| Crystal | Symmetry | Case | Theory | Result | expt. |
|---|---|---|---|---|---|
| NaTiO₂ | No. 59 | - | r2SCAN | D_calc 4.05 g/cc; E_coh 5.52 eV/atom; density of states at the Fermi level 0.167 per eV per atom | - |
| beryllium arsenide (Be₃As₂) | No. 137 | - | HSE06 | calculated lowest direct bandgap 1.20 eV | - |
| Zn₂Sn₃O₈ | No. 12 | - | r2SCAN, at 300 K with vibrations | r2SCAN volume at room temperature including vibrational effects 12.46 A^3/atom | - |
| Tl₃InSb₂Te₂Se₄ | No. 10 | - | r2SCAN | electronic dielectric constant 15.52; frequency of the lowest-lying optical mode 16 cm⁻¹; highest zone-centre vibrational frequency including the LO shift 233 cm⁻¹; maximum refractive index n over all polarization directions 4.07; average Born effective charge of In 3.39 e | - |
| CoRu₃Ga₄ | No. 229 | - | r2SCAN | formation energy -0.30 eV/atom | - |
| CaPtGe | No. 198 | - | PBEsol | volume 22.1 A^3/atom | CaPtGe (Pnma): volume 19.59 Å³/atom (diffraction) |
| LiSr2AgB2S6 | P21/c | - | r2SCAN | magnetic moment per atom 0.00 Bohr magnetons per atom | - |
| InSb₂Se | No. 12 | - | rev-vdW-DF2 | magnetic moment per atom 0.00 Bohr magnetons per atom | - |
| ordered Ga₀.₅Al₀.₅Sb | No. 160 | - | HSE06+D3 | calculated electronic band gap 1.21 eV | - |
| SrSnF₄ | No. 129 | - | r2SCAN | formation energy -3.31 eV/atom | - |
| wolframite-type MgWO4 | P2/c | - | r2SCAN+U, of the electrons alone, at long wavelengths | n_max − n_min 0.205; n 2.014 | refractive index 2.016 (at 1064 nm, middle principal value, prisms) |
| AuAsTe | No. 15 | temperature: 600, bands: hse06, carriers: electrons, doping: 19 | r2SCAN's bands fitted to HSE06's (with spin-orbit coupling) | E_CBM − E_VBM of the bands used (HSE06+SOC) 0.58 eV | - |
| NaRhGeO₄ | No. 11 | - | HSE06, on the structure from r2SCAN, of the electrons alone, at long wavelengths | n (HSE06) 1.945; optical birefringence from the HSE06 hybrid functional 0.556 | - |
| aluminum orthovanadate (AlVO₄) | No. 2 | - | r2SCAN | D_calc 4.25 g/cc; decomposition energy ΔEd (compound minus competing phases) 58 meV/atom; E_coh 6.07 eV/atom | - |
| Mg6HfS8 | Fm-3m | - | HSE06 | highest zone-centre vibrational wavenumber from HSE06, excluding the LO shift 362 cm⁻¹; IR intensity of the strongest mode (HSE06) 7227 km/mol per formula unit; volume-normalised total infrared band strength at the HSE06 level 29.16 km/mol per Å³; HSE06 IR intensity ratio I_max/ΣI 88 %; HSE06 frequency of the most intense IR mode 225 cm⁻¹ | - |
| La₃Ir | No. 62 | - | r2SCAN | volume 31.8 A^3/atom | - |
| zinc tantalate (ZnTa₂O₆) | No. 146 | - | HSEsol | magnetic moment per atom 0.00 Bohr magnetons per atom | - |
| Sc₂MgB₄N | No. 166 | spin-orbit: if heavy | r2SCAN | electrical resistivity due to phonon scattering at room temperature in the direction of highest conductivity (r²SCAN plus any spin-orbit coupling correction) 13.54 μΩ cm; resistivity along the most resistive direction divided by that along the least resistive (r²SCAN, any spin-orbit correction included) 2.15; phonon-limited resistivity at 77 K from the Ziman formula (r2SCAN, including any spin-orbit correction) 0.50 μΩ cm; phonon-limited temperature coefficient of resistivity α (300 K) 0.556 % per K; τ_Drude (300 K, r2SCAN, SOC-corrected where applicable) 23.4 fs; plasma frequency ωp (r²SCAN, with any spin-orbit correction) 3.56 eV | - |
| Zr₃SnO₈ | No. 1 | - | HSE06 | magnetic moment per atom 0.00 Bohr magnetons per atom | - |
| Hf2TlC | P63/mmc | - | r2SCAN | formation energy -0.73 eV/atom | - |
| Fe₂Co₂NiAl | No. 164 | - | r2SCAN | magnetic moment per atom 1.66 Bohr magnetons per atom | - |
| Zr₂H₃S₂ | No. 166 | - | r2SCAN | volume 13.8 A^3/atom | - |
| hafnium(IV) nitride (Hf₃N₄) | No. 62 | temperature: 300 | Boltzmann equation in PET-MAD, on a structure that the potential relaxed and DFT didn't | MLIP-BTE ⟨κ_lat⟩ at room temperature 5.19 W/(m K); lattice thermal conductivity along the most conductive direction at room temperature from the Boltzmann transport equation with a machine-learned potential 8.57 W/(m K); min. principal κL (300 K, BTE, MLIP) 3.41 W/(m K); max-to-min anisotropy ratio of the phonon thermal conductivity at room temperature from BTE calculations with a machine-learned force field 2.51; κL,avg (300 K, isotopically pure, BTE, MLIP) 5.20 W/(m K); MLIP-BTE average phonon linewidth normalized by frequency at room temperature 2.86 % | - |
| SnP₂Se₃S₃ | No. 146 | - | r2SCAN+rVV10 | B0 23 GPa | - |
| NH₄In₄Br₅ | No. 81 | - | r2SCAN+rVV10 | modulus of rigidity 9 GPa; elastic modulus (E) 23 GPa | - |
| Na₅Ca₂N | No. 166 | - | r2SCAN | B0 15 GPa | - |
| Al₂SnO₅ | No. 10 | - | r2SCAN | volume 13.1 A^3/atom | - |
| SrZnOTe | No. 186 | carriers: holes | PBEsol, with the gap widened to HSE06's | electronic dielectric constant with a scissor shift to the HSE06 band gap 5.8; ε_static (Eg widened to the HSE06 value) 12.5 | - |
| Y₃O₄F | No. 15 | - | r2SCAN | formation energy -3.83 eV/atom | - |
| K₂GaAlSe₄ | No. 15 | - | r2SCAN | D_calc 3.58 g/cc; decomposition energy ΔEd (compound minus competing phases) 0 meV/atom; E_coh 3.53 eV/atom | - |
| CsGeCl3 | P21/c | - | r2SCAN+rVV10 | volume 32.2 A^3/atom | - |
| hafnium carbodiimide (Hf(CN₂)₂) | No. 58 | - | HSE06 | calculated electronic band gap 3.45 eV | - |